Computed values

formula; symmetry; system; method; remark; result; measured
hexagonal boron nitride; -; -1% uniaxial strain along [11-20]; rev-vdW-DF2; -; "energy relative to the unstrained cell 2.416 meV/atom; uniaxial stress, positive in tension -8.516 GPa"; -
strontium subnitride (Sr2N); R-3m; +2.4% uniaxial strain along [0001]; DFT-r2SCAN; -; "density of states within about 0.2 eV of the Fermi level 0.275 states/eV per atom; mean Fermi velocity 5.386 10⁵ m/s; energy relative to the unstrained cell 2.291 meV/atom; uniaxial stress, positive in tension 1.018 GPa"; -
hexagonal gallium phosphide; -; -; BLYP+D3; -; volume 21.5 Å³/atom; GaP (F-43m): volume 20.24 Å³/atom (diffraction)
Ge4HfSnO8; P2/m; -; DFT (LDA); -; calculated smallest direct gap 1.677 eV; -
YSc2AlN4; P4/mmm; -; MACE-MPA-0 (machine-learned potential); -; "elastic constant C44 129.0 GPa; Poisson's ratio (Hill average) 0.224; longitudinal speed of sound in a polycrystal 8.698 km/s; transverse speed of sound in a polycrystal 5.186 km/s; elastic Debye temperature 748.2 K"; -
germanium (Ge); -; -; DFT-PBE; -; "Vickers hardness (empirical estimate) 6.614 GPa; longitudinal speed of sound in a polycrystal 4.865 km/s; transverse speed of sound in a polycrystal 2.952 km/s; elastic Debye temperature 336.7 K"; Knoop hardness 780 kgf/mm² (diamond, 300 K), longitudinal speed of sound 5400 m/s, or 5.4 km/s, transverse speed of sound 3.2 km/s (cubic), Debye temperature 374 K (pure)
Ti2SiGe3; C222; +2% biaxial strain in the (001) plane; DFT-PBEsol; -; "energy relative to the unstrained cell 9.378 meV/atom; mean in-plane stress, positive in tension 4.833 GPa"; -
CsTlI3; Pm-3m; -; DFT (LDA); -; volume 43.4 Å³/atom; -
Li2FeTe2; P-4m2; -; SevenNet-l3i5 (machine-learned potential); not the ground state; volume 25.7 Å³/atom; -
HgPbSe2; P4mm; at 2 GPa; rVV10; doubtful; "density of states within about 0.2 eV of the Fermi level 0.330 states/eV per atom; mean Fermi velocity 6.623 10⁵ m/s"; -
ZnCl2; -; sheet; DFT-PBE; without LO-TO splitting; highest zone-center phonon frequency 286 cm-1; -
NbMoS4; -; two-dimensional (2D) nanosheet; PET-OMat-S (machine-learned potential); -; formation energy -0.96 eV/atom; -
Ta2CrN3; P-62m; at 9 GPa; LAK; -; net magnetic moment 0.27 μB/atom; -
PdAuAl4; R-3m; at 10 GPa; DFT-r2SCAN; -; density of states within about 0.2 eV of the Fermi level 0.316 states/eV per atom; -
cubic perovskite barium titanate; -; -; PET-OMat-S (machine-learned potential); -; bulk modulus 160 GPa; bulk modulus 200 GPa (cubic perovskite)
Pb2Zr2N3F3; Pmmm; -; DFT-PBE; -; longest distance from F to its first shell of neighbours 2.329 Å; -
cubic perovskite lead metastannate; Pm-3m; at 9 GPa; GW (G0W0 from PBE); -; calculated band gap 3.03 eV; PbSnO3 (Fd-3m) at ambient pressure: band gap 2.8 eV (powder, UV-vis diffuse reflectance)
NbWCN; P3m1; +1.2% biaxial strain in the (0001) plane; DFT-PBE; -; "lattice constant a 2.999 Å; lattice constant c 17.13 Å; density 11.31 g/cm³; mean distance to the nearest neighbour 2.205 Å; shortest distance from N to its first shell of neighbours 2.172 Å; longest distance from N to its first shell of neighbours 2.339 Å"; -
silica (SiO2); Fddd; -; DFT-PBEsol; -; "lattice constant a 4.734 Å; lattice constant b 9.486 Å; lattice constant c 14.79 Å; density 2.404 g/cm³; mean distance to the nearest neighbour 1.616 Å; shortest distance from Si to another atom 1.611 Å"; SiO2 (amorphous, fused quartz): density 2.2 g/cm³ (298 K)
CoCu3; R-3m; -; EAM (force field); -; bulk modulus 134 GPa; -
CuNbS3; R3c; -; DFT-PBEsol; without LO-TO splitting; highest zone-center phonon frequency 439 cm-1; -
LaAu3GeAl; P2/m; -; PET-OMat-S (machine-learned potential); -; "shear modulus (Hill average) 30.10 GPa; Young's modulus (Hill average) 81.12 GPa; Poisson's ratio (Hill average) 0.347; longitudinal speed of sound in a polycrystal 3.402 km/s; transverse speed of sound in a polycrystal 1.645 km/s; elastic Debye temperature 200.7 K"; -
In2PAs; I-42d; -; DFT-PBEsol; -; lowest optical phonon at the zone centre (negative if imaginary) 54.60 cm⁻¹; -
InAlP2; P-4m2; +1% uniaxial strain along [001]; DFT-PBEsol; -; mean transverse strain -0.343 %; -